Relaxed structures from a DFT study of K on Zn's site in ZnS (F-43m)

They can include metastable forms and reference structures, such as a clean host or a free molecule. Learned potentials proposed many of the starting structures, and made any amorphous part.

A periodic cell (KS27Zn26, charge -1), relaxed in r2SCAN:
54
Lattice="-8.0852 0 8.0852 0 8.0852 8.0852 -8.0852 8.0852 0" pbc="T T T"
S -4.061 4.056 4.04
S -6.755 6.743 4.034
S -9.457 9.445 4.038
Zn -2.709 2.71 5.389
Zn -5.412 5.414 5.387
Zn -8.107 8.098 5.378
S -6.746 4.051 6.726
S -9.45 6.736 6.729
S -4.056 6.74 6.733
S -12.146 9.442 6.728
S -6.754 9.435 6.735
S -9.453 12.145 6.735
K -7.974 15.887 8.012
Zn -5.405 2.717 8.089
Zn -8.1 5.391 8.081
Zn -2.76 5.366 8.1
Zn -10.802 8.093 8.074
Zn -5.398 8.095 8.086
Zn -8.099 10.799 8.079
S -9.456 4.055 9.437
S -12.152 6.743 9.43
S -6.747 6.733 9.432
S -9.443 9.432 9.426
S -4.059 9.445 9.436
S -12.157 12.104 9.433
S -6.756 12.147 9.432
S -14.689 9.603 9.576
S -9.689 14.597 9.663
Zn -8.104 2.705 10.768
Zn -10.797 5.412 10.773
Zn -13.482 8.129 10.792
Zn -8.093 8.089 10.782
Zn -2.729 8.1 10.79
Zn -10.8 10.788 10.783
Zn -5.41 10.797 10.771
Zn -13.479 13.467 10.792
Zn -8.128 13.452 10.825
S -9.452 6.74 12.129
S -12.138 9.435 12.13
S -6.746 9.443 12.125
S -14.842 12.086 12.089
S -9.449 12.099 12.145
S -12.118 14.83 12.103
Zn -8.1 5.343 13.407
Zn -5.356 8.101 13.418
Zn -10.804 8.125 13.469
Zn -13.483 10.799 13.464
Zn -8.112 10.789 13.479
Zn -10.807 13.468 13.46
S -14.472 14.468 14.456
S -9.571 9.57 14.696
S -12.098 12.08 14.823
Zn -10.778 10.779 16.166
Zn -13.421 13.422 16.16

A periodic cell (KS27Zn26, charge +1), relaxed in r2SCAN:
54
Lattice="-8.0852 0 8.0852 0 8.0852 8.0852 -8.0852 8.0852 0" pbc="T T T"
Zn -2.644 0.369 2.626
Zn -0.016 2.563 2.565
Zn -5.444 2.927 2.635
Zn -8.19 5.435 2.847
S -4.052 4.153 4.029
S -6.767 6.77 4.059
S -9.465 9.524 4.14
Zn -5.379 0.605 5.359
Zn -2.661 2.922 5.419
Zn -5.432 5.44 5.416
Zn -8.124 8.084 5.408
Zn -5.388 10.668 5.38
Zn -8.17 2.679 5.49
S -6.758 4.048 6.741
S -9.466 6.715 6.738
S -4.078 6.774 6.756
S -6.786 9.431 6.764
S -12.024 9.604 6.785
S -9.366 12.35 6.774
K -7.959 15.101 7.921
Zn -13.189 5.286 8.041
Zn -5.508 2.669 8.143
Zn -8.101 5.38 8.094
Zn -10.741 8.126 8.074
Zn -5.433 8.09 8.106
Zn -2.589 10.664 8.091
Zn -8.073 10.872 8.064
Zn -2.876 5.421 8.173
S -6.788 12.364 9.348
S -9.45 4.026 9.442
S -12.116 6.785 9.387
S -14.878 9.319 9.351
S -9.41 9.502 9.398
S -4.157 9.525 9.449
S -12.192 12.031 9.446
S -6.747 6.716 9.458
S -9.962 14.628 9.938
Zn -5.493 5.244 10.725
Zn -10.763 5.454 10.745
Zn -13.529 8.133 10.745
Zn -8.088 8.127 10.729
Zn -10.806 10.751 10.801
S -6.805 9.612 12.012
S -14.839 11.911 12.041
S -9.403 6.787 12.105
S -12.127 9.362 12.112
S -9.458 12.048 12.175
S -12.499 14.574 12.484
Zn -8.073 5.268 13.164
Zn -10.766 8.137 13.52
Zn -10.74 13.34 13.561
S -14.018 14.576 14.002
S -12.054 11.922 14.823
S -9.378 9.333 14.867

A periodic cell (KS27Zn26, atomic moments summing to 0.7 μB), relaxed in r2SCAN with forces of up to 0.11 eV/Å left:
54
Lattice="-8.0852 0 8.0852 0 8.0852 8.0852 -8.0852 8.0852 0" pbc="T T T"
Zn -5.429 2.819 2.663
Zn -2.791 0.193 2.768
Zn -8.15 5.354 2.831
S -4.054 4.109 4.034
S -6.765 6.764 4.041
S -9.449 9.507 4.079
Zn -5.315 0.192 5.297
Zn -2.684 2.82 5.408
Zn -5.418 5.431 5.396
Zn -8.11 8.112 5.39
Zn -8.115 2.656 5.459
S -6.746 4.051 6.729
S -9.444 6.742 6.728
S -4.063 6.765 6.744
S -12.095 9.506 6.728
S -6.761 9.463 6.741
S -9.411 12.264 6.759
Zn -13.336 5.349 8.021
Zn -10.712 2.652 8.061
Zn -5.472 2.661 8.097
Zn -8.095 5.392 8.079
Zn -2.85 5.362 8.129
Zn -10.781 8.111 8.064
Zn -5.411 8.113 8.089
Zn -8.097 10.835 8.073
K -8.087 15.347 8.09
S -9.444 4.05 9.428
S -6.743 6.74 9.429
S -12.13 6.76 9.407
S -14.839 9.42 9.415
S -9.427 9.461 9.411
S -4.099 9.509 9.428
S -12.2 12.044 9.438
S -6.779 12.26 9.39
S -9.917 14.54 9.899
Zn -8.08 2.654 10.699
Zn -13.51 8.142 10.745
Zn -10.776 5.429 10.757
Zn -5.412 5.367 10.76
Zn -8.081 8.11 10.763
Zn -10.804 10.763 10.788
S -9.424 6.762 12.112
S -12.133 9.394 12.121
S -6.744 9.505 12.078
S -14.819 12.038 12.052
S -12.135 14.8 12.118
S -9.455 12.042 12.189
Zn -8.039 5.357 13.32
Zn -13.466 10.761 13.449
Zn -10.76 8.141 13.496
Zn -10.777 13.456 13.48
S -14.348 14.533 14.333
S -9.428 9.411 14.83
S -12.065 12.037 14.802

A periodic cell (KS27Zn26, atomic moments summing to 0.7 μB), relaxed in r2SCAN:
54
Lattice="-8.0852 0 8.0852 0 8.0852 8.0852 -8.0852 8.0852 0" pbc="T T T"
K -8.034 7.995 0.756
S -6.759 6.745 3.935
S -9.387 9.371 3.926
S -4.027 4.027 4.005
Zn -2.652 2.654 5.29
Zn -5.401 5.403 5.297
Zn -10.788 5.363 5.429
Zn -8.075 8.072 5.361
Zn -5.366 10.788 5.428
S -6.724 4.065 6.682
S -9.414 6.732 6.729
S -4.068 6.714 6.69
S -12.074 9.423 6.679
S -6.74 9.403 6.729
S -9.432 12.071 6.687
Zn -5.307 2.757 7.923
Zn -2.775 5.288 7.926
Zn -8.068 5.389 8.079
Zn -10.773 8.084 8.08
Zn -5.39 8.063 8.08
Zn -8.083 10.77 8.08
S -9.406 4.03 9.426
S -12.112 6.726 9.428
S -6.729 6.72 9.445
S -9.43 9.424 9.434
S -4.031 9.393 9.421
S -6.736 12.114 9.424
S -12.121 12.093 9.484
S -14.349 9.869 9.731
S -9.895 14.32 9.739
Zn -8.027 2.81 10.827
Zn -10.748 5.394 10.768
Zn -2.818 8.02 10.833
Zn -13.321 8.119 10.841
Zn -8.084 8.084 10.791
Zn -10.76 10.742 10.84
Zn -5.379 10.761 10.755
Zn -13.493 13.471 10.821
Zn -8.119 13.313 10.852
S -9.419 6.721 12.137
S -6.715 9.419 12.119
S -12.052 9.417 12.243
S -9.432 12.036 12.237
S -14.805 12.164 12.223
S -12.18 14.786 12.214
Zn -10.684 8.093 13.548
Zn -8.08 10.687 13.533
Zn -16.144 13.524 13.52
Zn -13.516 16.152 13.508
S -14.766 14.778 14.802
S -9.407 9.421 14.866
S -12.107 12.101 14.87
Zn -10.74 10.746 16.144
Zn -13.469 13.477 16.133

A periodic cell (KS27Zn26, charge -1), relaxed in r2SCAN:
54
Lattice="-8.0852 0 8.0852 0 8.0852 8.0852 -8.0852 8.0852 0" pbc="T T T"
Zn -2.725 -0.001 2.724
S -4.043 4.043 4.042
S -6.736 6.734 4.039
S -9.438 9.437 4.04
Zn -8.085 2.719 5.374
Zn -2.692 2.701 5.393
Zn -5.391 5.403 5.39
Zn -8.087 8.091 5.382
S -6.728 4.047 6.731
S -9.434 6.735 6.735
S -4.039 6.733 6.737
S -12.129 9.436 6.73
S -6.738 9.432 6.737
S -9.433 12.135 6.735
Zn -10.798 2.723 8.08
Zn -5.37 2.724 8.087
Zn -8.084 5.39 8.084
Zn -2.728 5.365 8.094
Zn -10.787 8.092 8.081
Zn -5.383 8.091 8.086
Zn -8.085 10.794 8.084
K -8.089 16.125 8.107
S -9.438 4.049 9.44
S -12.129 6.735 9.433
S -6.733 6.733 9.436
S -9.431 9.432 9.432
S -4.04 9.437 9.44
S -12.13 12.117 9.432
S -6.734 12.136 9.433
S -14.604 9.662 9.648
S -9.675 14.587 9.674
Zn -8.081 2.727 10.799
Zn -10.78 5.404 10.778
Zn -13.453 8.102 10.802
Zn -8.082 8.091 10.785
Zn -10.788 10.792 10.79
Zn -5.394 10.787 10.775
Zn -8.096 13.449 10.813
Zn -13.464 13.467 10.789
S -9.432 6.734 12.129
S -12.126 9.432 12.129
S -6.729 9.436 12.128
S -14.823 12.121 12.127
S -9.429 12.115 12.135
S -12.127 14.823 12.13
Zn -8.073 5.371 13.445
Zn -5.363 8.083 13.446
Zn -10.8 8.1 13.454
Zn -13.465 10.792 13.465
Zn -10.788 13.467 13.464
S -9.644 9.652 14.611
S -14.595 14.606 14.595
S -12.123 12.12 14.824
Zn -13.444 13.455 16.156

A periodic cell (KS27Zn26, charge -1), relaxed in r2SCAN with forces of up to 0.11 eV/Å left:
54
Lattice="-8.0852 0 8.0852 0 8.0852 8.0852 -8.0852 8.0852 0" pbc="T T T"
Zn -5.38 2.713 2.706
Zn -8.072 5.366 2.748
Zn -10.801 8.106 2.75
S -4.028 4.058 4.058
S -6.728 6.742 4.053
S -9.425 9.45 4.058
Zn -8.06 2.74 5.375
Zn -5.381 5.415 5.405
Zn -13.423 8.105 5.37
Zn -8.085 8.09 5.393
Zn -10.76 10.804 5.411
S -6.719 4.055 6.745
S -9.435 6.732 6.736
S -12.114 9.45 6.746
S -6.732 9.435 6.747
S -4.022 6.743 6.753
S -9.418 12.157 6.755
K -0.309 7.775 7.783
Zn -10.797 2.741 8.109
Zn -13.425 5.367 8.095
Zn -8.084 5.396 8.086
Zn -10.779 8.091 8.085
Zn -5.378 8.1 8.098
Zn -13.525 10.738 8.117
Zn -8.076 10.797 8.095
Zn -10.848 13.42 8.138
S -12.119 6.742 9.442
S -6.73 6.74 9.441
S -14.842 9.431 9.413
S -9.424 9.435 9.439
S -12.183 12.066 9.436
S -6.725 12.137 9.444
S -9.426 4.056 9.451
S -4.034 9.442 9.454
S -9.715 14.546 9.745
Zn -13.533 8.123 10.722
Zn -16.14 10.738 10.73
Zn -10.767 5.415 10.789
Zn -8.073 8.1 10.792
Zn -10.787 10.792 10.794
Zn -13.464 13.47 10.793
S -9.42 6.744 12.147
S -12.189 9.429 12.067
S -6.717 9.441 12.136
S -14.824 12.068 12.074
S -9.426 12.113 12.13
S -12.128 14.825 12.129
Zn -10.848 8.129 13.409
Zn -16.122 13.422 13.41
Zn -13.464 10.793 13.468
Zn -10.792 13.459 13.463
S -9.728 9.749 14.528
S -14.517 14.55 14.546
S -12.127 12.114 14.83

A periodic cell (KS64Zn63, charge -1), relaxed in r2SCAN:
128
Lattice="-10.7802 0 10.7802 0 10.7802 10.7802 -10.7802 10.7802 0" pbc="T T T"
Zn -5.357 5.361 0.008
Zn -5.388 2.696 2.692
Zn -8.087 5.395 2.691
S -4.043 4.046 4.044
S -6.737 6.738 4.043
S -9.433 9.427 4.04
S -12.132 12.133 4.042
Zn -5.378 0.011 5.38
Zn -8.086 2.694 5.392
Zn -2.692 2.696 5.388
Zn -10.769 5.383 5.397
Zn -5.39 5.394 5.39
Zn -0.008 5.369 5.366
Zn -8.088 8.091 5.387
Zn -10.781 10.783 5.379
Zn -5.387 10.773 5.391
S -6.736 4.046 6.736
S -9.426 6.74 6.739
S -4.042 6.738 6.737
S -12.125 9.43 6.736
S -6.739 9.428 6.74
S -14.818 12.135 6.74
S -9.43 12.127 6.735
S -12.133 14.819 6.739
Zn -5.392 2.695 8.086
Zn -8.088 5.392 8.089
Zn -2.692 5.394 8.087
Zn -10.782 8.084 8.085
Zn -5.388 8.091 8.088
Zn -13.475 10.779 8.082
Zn -8.084 10.784 8.084
Zn -10.777 13.477 8.083
S -9.428 4.043 9.428
S -12.127 6.732 9.43
S -6.738 6.74 9.428
S -14.819 9.432 9.435
S -9.432 9.431 9.433
S -4.039 9.426 9.432
S -17.521 12.13 9.425
S -12.127 12.126 9.433
S -6.734 12.126 9.431
S -14.818 14.818 9.426
S -9.434 14.821 9.435
S -12.127 17.524 9.425
K -10.686 21.359 10.734
Zn -10.779 5.383 10.781
Zn -5.394 5.386 10.77
Zn -13.473 8.083 10.778
Zn -8.084 8.084 10.783
Zn -16.18 10.781 10.777
Zn -10.779 10.782 10.78
Zn -5.379 10.782 10.781
Zn -18.836 13.511 10.798
Zn -13.475 13.476 10.782
Zn -8.082 13.476 10.778
Zn -10.779 16.184 10.78
Zn -13.525 18.819 10.801
S -12.131 4.044 12.133
S -14.819 6.739 12.133
S -9.428 6.732 12.13
S -17.52 9.425 12.127
S -12.125 9.432 12.127
S -6.735 9.43 12.127
S -14.823 12.125 12.127
S -9.431 12.126 12.128
S -4.042 12.132 12.133
S -12.125 14.821 12.126
S -6.738 14.82 12.133
S -17.483 14.85 12.133
S -14.867 17.468 12.137
S -9.425 17.526 12.127
S -20.017 12.33 12.324
S -12.389 19.964 12.387
Zn -13.472 5.392 13.472
Zn -16.171 8.09 13.472
Zn -10.777 8.083 13.475
Zn -18.835 10.804 13.507
Zn -13.474 10.784 13.474
Zn -8.081 10.779 13.475
Zn -21.546 13.506 13.5
Zn -16.172 13.478 13.478
Zn -10.782 13.476 13.476
Zn -18.856 16.167 13.48
Zn -13.477 16.171 13.479
Zn -10.803 18.818 13.525
Zn -16.168 18.86 13.48
Zn -13.519 21.555 13.519
S -12.133 6.738 14.82
S -14.818 9.428 14.819
S -9.433 9.432 14.82
S -12.125 12.124 14.823
S -6.737 12.134 14.819
S -20.199 14.842 14.845
S -14.815 14.812 14.819
S -9.425 14.818 14.819
S -17.509 17.508 14.824
S -17.481 12.128 14.856
S -12.135 17.467 14.87
S -14.856 20.199 14.859
Zn -13.472 8.09 16.171
Zn -10.777 10.781 16.18
Zn -18.858 13.478 16.166
Zn -13.476 13.477 16.174
Zn -16.165 16.16 16.166
Zn -18.858 18.858 16.165
Zn -13.479 18.859 16.17
S -20.194 17.444 17.448
S -12.126 9.425 17.521
S -14.849 12.128 17.487
S -9.424 12.129 17.522
S -17.512 14.815 17.515
S -12.13 14.846 17.488
S -14.821 17.506 17.512
S -17.453 20.191 17.456
Zn -13.5 10.805 18.841
Zn -10.8 13.503 18.842
Zn -21.539 18.794 18.787
Zn -18.794 21.548 18.794
Zn -16.164 13.477 18.859
Zn -18.856 16.165 18.859
Zn -13.477 16.166 18.857
Zn -16.163 18.856 18.859
S -19.864 19.868 19.863
S -12.299 12.303 20.041
S -14.834 14.834 20.2
S -17.442 17.441 20.2
Zn -13.49 13.495 21.547
Zn -18.786 18.792 21.537

A periodic cell (KS64Zn63, charge +1), relaxed in r2SCAN:
128
Lattice="-10.7802 0 10.7802 0 10.7802 10.7802 -10.7802 10.7802 0" pbc="T T T"
Zn -5.286 5.259 0.065
Zn -10.796 13.4 2.648
Zn -5.413 2.738 2.691
Zn -2.695 5.388 2.693
Zn -8.102 5.491 2.653
Zn -10.866 8.142 2.758
S -6.745 6.786 4.03
S -9.442 9.46 4.043
S -4.065 4.066 4.056
S -12.181 12.136 4.076
Zn -5.267 0.292 5.264
Zn -8.098 2.865 5.343
Zn -0.067 5.26 5.285
Zn -2.7 2.74 5.4
Zn -10.787 5.431 5.406
Zn -5.383 5.458 5.379
Zn -13.474 8.085 5.432
Zn -8.098 8.126 5.389
Zn -10.799 10.799 5.387
Zn -5.392 10.781 5.388
Zn -8.088 13.44 5.362
S -6.74 4.124 6.735
S -9.439 6.771 6.736
S -4.033 6.786 6.74
S -6.745 9.452 6.739
S -9.443 12.13 6.74
S -12.137 9.443 6.753
S -14.834 12.182 6.809
S -12.154 14.834 6.773
Zn -8.123 0.635 8.121
Zn -10.892 2.779 8.13
Zn -5.347 2.865 8.091
Zn -13.479 5.368 8.117
Zn -8.115 5.443 8.104
Zn -2.656 5.49 8.096
Zn -10.788 8.09 8.099
Zn -5.397 8.124 8.09
Zn -13.471 10.773 8.103
Zn -8.095 10.787 8.09
Zn -5.367 13.443 8.083
Zn -10.79 13.466 8.085
Zn -8.069 16.042 8.066
Zn -16.08 7.935 8.173
S -9.441 4.075 9.434
S -12.138 6.739 9.441
S -6.746 6.771 9.432
S -14.84 9.424 9.433
S -9.444 9.442 9.439
S -4.051 9.46 9.433
S -12.142 12.133 9.443
S -6.746 12.132 9.438
S -9.452 14.807 9.447
S -14.768 14.924 9.45
S -12.056 17.665 9.433
S -17.424 12.31 9.506
K -10.418 20.721 10.422
Zn -10.805 5.381 10.802
Zn -5.418 5.432 10.78
Zn -18.527 7.889 10.814
Zn -13.471 8.083 10.79
Zn -8.105 8.091 10.784
Zn -16.142 10.804 10.784
Zn -10.786 10.785 10.782
Zn -5.396 10.796 10.79
Zn -2.649 13.398 10.792
Zn -13.456 13.523 10.777
Zn -8.089 13.467 10.786
Zn -10.757 16.228 10.753
Zn -8.138 2.783 10.884
Zn -2.767 8.148 10.86
S -12.146 4.031 12.143
S -14.826 6.738 12.136
S -9.446 6.741 12.135
S -12.134 9.44 12.131
S -6.758 9.444 12.133
S -17.513 9.47 12.107
S -20.203 12.142 12.108
S -9.447 12.134 12.137
S -14.806 12.163 12.112
S -6.779 14.836 12.149
S -17.499 14.869 12.148
S -12.109 14.887 12.104
S -14.865 17.515 12.148
S -9.436 17.664 12.051
S -4.086 12.137 12.172
S -12.36 20.165 12.354
Zn -8.123 5.37 13.475
Zn -16.158 8.115 13.477
Zn -10.794 8.085 13.469
Zn -5.441 8.084 13.47
Zn -13.468 10.815 13.463
Zn -8.113 10.773 13.466
Zn -18.914 10.859 13.471
Zn -16.174 13.487 13.471
Zn -10.783 13.521 13.45
Zn -13.483 16.193 13.473
Zn -2.825 10.787 13.594
S -12.138 6.738 14.823
S -9.437 9.423 14.839
S -14.81 9.46 14.805
S -17.494 12.117 14.811
S -12.116 12.162 14.802
S -6.818 12.18 14.83
S -20.228 14.754 14.783
S -14.811 14.819 14.806
S -9.454 14.922 14.762
S -17.52 17.474 14.814
S -12.156 17.513 14.856
S -14.968 20.186 14.962
Zn -8.176 7.936 16.081
Zn -13.482 8.115 16.15
Zn -10.788 10.803 16.139
Zn -13.476 13.486 16.169
Zn -16.165 16.131 16.161
S -9.507 12.307 17.421
S -20.207 17.301 17.408
S -12.112 9.471 17.508
S -14.816 12.118 17.491
S -17.494 14.762 17.49
S -12.151 14.867 17.492
S -14.815 17.474 17.515
S -17.794 19.926 17.794
Zn -10.824 7.889 18.522
Zn -13.476 10.86 18.909
S -19.279 19.952 19.28
S -12.11 12.139 20.2
S -14.784 14.753 20.225
S -17.408 17.299 20.204

A periodic cell (KS64Zn63, atomic moments summing to 0.7 μB), relaxed in r2SCAN:
128
Lattice="-10.7802 0 10.7802 0 10.7802 10.7802 -10.7802 10.7802 0" pbc="T T T"
Zn -5.341 5.351 0.011
Zn -5.403 2.734 2.691
Zn -8.1 5.428 2.682
Zn -2.798 0.092 2.797
Zn -10.821 8.019 2.824
S -4.047 4.063 4.046
S -6.744 6.754 4.037
S -9.441 9.438 4.041
S -12.134 12.156 4.063
Zn -0.012 5.352 5.342
Zn -5.391 0.067 5.391
Zn -8.089 2.733 5.379
Zn -2.692 2.734 5.402
Zn -10.77 5.351 5.439
Zn -5.391 5.416 5.39
Zn -8.093 8.094 5.391
Zn -10.79 10.784 5.39
Zn -5.39 10.77 5.391
Zn -8.086 13.461 5.384
S -6.735 4.063 6.735
S -9.432 6.742 6.745
S -4.037 6.753 6.743
S -12.134 9.431 6.741
S -6.743 9.43 6.743
S -9.44 12.126 6.744
S -14.815 12.155 6.746
S -12.127 14.843 6.755
Zn -7.984 0.092 7.983
Zn -5.38 2.733 8.089
Zn -8.092 5.394 8.092
Zn -2.683 5.428 8.098
Zn -16.146 8.071 8.074
Zn -10.785 8.085 8.091
Zn -5.393 8.093 8.092
Zn -13.474 10.787 8.087
Zn -8.089 10.781 8.089
Zn -10.779 13.482 8.089
Zn -5.383 13.46 8.086
S -9.429 4.041 9.429
S -12.129 6.73 9.433
S -6.745 6.742 9.432
S -14.821 9.432 9.427
S -9.437 9.433 9.437
S -4.043 9.438 9.44
S -12.126 12.133 9.434
S -6.744 12.126 9.44
S -17.499 12.156 9.428
S -14.806 14.843 9.434
S -9.437 14.84 9.437
S -12.114 17.591 9.447
Zn -18.736 8.018 10.741
Zn -10.781 5.378 10.78
Zn -5.439 5.353 10.769
Zn -2.825 8.021 10.818
Zn -13.47 8.085 10.776
Zn -8.091 8.085 10.784
Zn -16.171 10.784 10.771
Zn -10.78 10.785 10.78
Zn -5.391 10.783 10.79
Zn -18.886 13.471 10.802
Zn -13.472 13.482 10.782
Zn -8.089 13.482 10.778
Zn -10.781 16.202 10.78
K -10.774 20.938 10.787
S -12.133 4.041 12.132
S -14.816 6.742 12.129
S -9.432 6.73 12.129
S -17.52 9.437 12.12
S -12.124 9.433 12.124
S -6.74 9.431 12.135
S -14.817 12.126 12.121
S -9.434 12.133 12.127
S -4.063 12.156 12.134
S -17.52 14.807 12.134
S -12.124 14.84 12.124
S -6.756 14.844 12.127
S -9.449 17.59 12.112
S -20.149 12.197 12.192
S -14.905 17.431 12.155
S -12.564 19.888 12.563
Zn -13.47 5.394 13.469
Zn -16.169 8.094 13.468
Zn -10.777 8.085 13.47
Zn -5.415 8.071 13.487
Zn -18.867 10.829 13.474
Zn -13.472 10.782 13.472
Zn -8.087 10.786 13.474
Zn -21.539 13.471 13.454
Zn -16.177 13.461 13.475
Zn -10.782 13.482 13.472
Zn -13.494 16.145 13.493
Zn -18.871 16.15 13.47
S -12.129 6.742 14.816
S -14.818 9.43 14.818
S -9.427 9.431 14.821
S -17.499 12.117 14.842
S -12.121 12.126 14.817
S -6.746 12.154 14.815
S -20.208 14.807 14.821
S -14.829 14.79 14.83
S -9.434 14.843 14.806
S -17.518 17.486 14.823
S -12.155 17.429 14.907
S -14.886 20.193 14.886
Zn -8.074 8.071 16.146
Zn -13.469 8.093 16.168
Zn -10.771 10.783 16.17
Zn -13.475 13.46 16.178
Zn -16.171 16.144 16.171
Zn -13.487 18.851 16.195
S -20.186 17.43 17.435
S -12.12 9.437 17.519
S -14.839 12.115 17.502
S -9.427 12.155 17.498
S -17.511 14.79 17.512
S -12.133 14.805 17.521
S -14.822 17.486 17.519
S -17.456 20.193 17.456
Zn -10.742 8.02 18.736
Zn -18.848 16.145 18.848
Zn -13.471 10.827 18.87
Zn -10.804 13.468 18.887
Zn -13.47 16.149 18.871
S -19.778 19.887 19.777
S -12.187 12.191 20.154
S -14.82 14.805 20.208
S -17.434 17.429 20.186
Zn -13.453 13.468 21.537

A periodic cell (KS64Zn63, charge -1), relaxed in r2SCAN:
128
Lattice="-10.7802 0 10.7802 0 10.7802 10.7802 -10.7802 10.7802 0" pbc="T T T"
Zn -5.387 5.388 0.015
S -4.043 4.042 4.044
S -6.737 6.736 4.043
S -9.428 9.426 4.043
S -12.134 12.133 4.043
Zn -5.391 0.017 5.392
Zn -10.765 5.386 5.394
Zn -5.39 5.393 5.39
Zn -0.015 5.389 5.389
Zn -8.088 8.09 5.388
Zn -10.782 10.781 5.376
Zn -5.388 10.767 5.391
Zn -13.472 13.475 5.389
S -6.735 4.042 6.736
S -9.427 6.736 6.737
S -4.042 6.736 6.738
S -12.128 9.43 6.734
S -6.736 9.426 6.737
S -14.821 12.132 6.738
S -9.434 12.124 6.735
S -12.132 14.821 6.739
Zn -8.087 5.391 8.087
Zn -10.782 8.083 8.082
Zn -5.388 8.089 8.088
Zn -13.478 10.779 8.082
Zn -8.081 10.783 8.082
Zn -16.17 13.475 8.087
Zn -10.778 13.479 8.083
Zn -13.472 16.173 8.088
S -9.424 4.045 9.426
S -12.126 6.733 9.434
S -6.736 6.736 9.428
S -14.825 9.43 9.432
S -9.431 9.43 9.433
S -4.043 9.425 9.428
S -17.516 12.133 9.425
S -12.126 12.125 9.434
S -6.734 12.124 9.436
S -14.821 14.822 9.428
S -9.433 14.825 9.434
S -12.132 17.517 9.428
Zn -10.779 5.377 10.78
Zn -5.392 5.387 10.765
Zn -13.478 8.083 10.778
Zn -8.081 8.083 10.783
Zn -16.184 10.781 10.778
Zn -10.779 10.78 10.78
Zn -5.375 10.781 10.783
Zn -18.822 13.522 10.794
Zn -13.478 13.479 10.782
Zn -8.082 13.479 10.778
Zn -10.78 16.186 10.78
Zn -13.527 18.816 10.797
K -10.782 21.521 10.798
S -12.134 4.045 12.135
S -14.823 6.737 12.133
S -9.432 6.733 12.128
S -17.516 9.426 12.133
S -12.127 9.431 12.129
S -6.733 9.43 12.13
S -14.825 12.124 12.126
S -9.432 12.126 12.128
S -4.043 12.132 12.136
S -12.127 14.824 12.128
S -6.738 14.822 12.133
S -17.475 14.861 12.135
S -14.87 17.466 12.134
S -9.427 17.517 12.133
S -19.97 12.372 12.37
S -12.393 19.948 12.394
Zn -13.473 5.391 13.473
Zn -16.172 8.09 13.472
Zn -10.777 8.083 13.479
Zn -18.82 10.8 13.52
Zn -13.479 10.783 13.479
Zn -8.082 10.779 13.478
Zn -21.545 13.523 13.518
Zn -16.174 13.479 13.479
Zn -10.782 13.479 13.478
Zn -5.389 13.475 13.473
Zn -18.862 16.165 13.479
Zn -13.48 16.175 13.481
Zn -8.088 16.173 13.472
Zn -10.797 18.816 13.527
Zn -16.164 18.86 13.481
Zn -13.526 21.546 13.526
S -12.132 6.736 14.824
S -14.823 9.426 14.824
S -9.43 9.43 14.827
S -12.124 12.124 14.826
S -6.737 12.132 14.823
S -14.821 14.818 14.824
S -9.427 14.822 14.822
S -17.519 17.514 14.822
S -17.474 12.131 14.867
S -20.206 14.862 14.866
S -12.132 17.466 14.872
S -14.87 20.205 14.872
Zn -13.472 8.089 16.172
Zn -10.777 10.781 16.185
Zn -18.861 13.479 16.166
Zn -13.478 13.478 16.176
Zn -8.087 13.475 16.17
Zn -16.17 16.17 16.171
Zn -18.86 18.86 16.176
Zn -13.48 18.86 16.165
S -12.132 9.425 17.517
S -14.863 12.131 17.478
S -9.424 12.133 17.517
S -17.517 14.818 17.519
S -12.133 14.86 17.478
S -20.207 17.469 17.474
S -14.82 17.514 17.52
S -17.472 20.205 17.474
Zn -13.517 10.799 18.823
Zn -10.794 13.519 18.825
Zn -21.543 18.82 18.816
Zn -18.817 21.546 18.817
Zn -16.165 13.478 18.863
Zn -18.86 16.175 18.86
Zn -13.477 16.165 18.863
Zn -16.175 18.86 18.861
S -12.361 12.364 19.978
S -19.958 19.96 19.958
S -14.863 14.861 20.207
S -17.471 17.468 20.208
Zn -13.516 13.52 21.545
Zn -18.816 18.819 21.542

A periodic cell (KS27Zn26, atomic moments summing to 0.7 μB), relaxed in r2SCAN with forces of up to 0.10 eV/Å left:
54
Lattice="-8.0852 0 8.0852 0 8.0852 8.0852 -8.0852 8.0852 0" pbc="T T T"
Zn -5.314 2.694 2.676
Zn -7.96 5.309 2.793
Zn -10.828 8.08 2.806
S -4.006 4.045 4.049
S -6.703 6.731 4.079
S -9.424 9.424 4.054
Zn -7.949 2.753 5.335
Zn -5.32 5.415 5.41
Zn -13.455 8.106 5.411
Zn -8.084 8.086 5.402
Zn -10.747 10.802 5.408
Zn -5.404 10.787 5.382
S -6.688 4.069 6.736
S -9.436 6.728 6.736
S -12.103 9.447 6.736
S -3.957 6.753 6.773
S -6.723 9.42 6.756
S -9.413 12.158 6.766
K -0.625 7.858 7.945
Zn -10.794 2.801 8.052
Zn -13.483 5.43 8.073
Zn -8.081 5.393 8.078
Zn -10.784 8.088 8.088
Zn -5.364 8.092 8.097
Zn -13.539 10.704 8.096
Zn -8.077 10.785 8.093
Zn -10.877 13.339 8.143
S -9.423 4.05 9.434
S -12.124 6.732 9.435
S -6.726 6.736 9.427
S -14.872 9.415 9.405
S -9.424 9.43 9.438
S -3.951 9.416 9.412
S -6.698 12.108 9.441
S -12.226 12.032 9.458
S -9.761 14.368 9.905
Zn -13.548 8.104 10.696
Zn -16.144 10.747 10.738
Zn -10.764 5.412 10.777
Zn -8.072 8.094 10.783
Zn -10.816 10.745 10.785
Zn -13.502 13.462 10.798
S -9.418 6.745 12.135
S -12.229 9.417 12.062
S -6.681 9.438 12.097
S -14.843 12.083 12.099
S -9.468 12.098 12.141
S -12.171 14.794 12.172
Zn -10.839 8.13 13.357
Zn -16.121 13.463 13.44
Zn -10.81 13.465 13.505
S -9.709 9.828 14.416
S -14.694 14.722 14.681
S -12.192 12.149 14.827
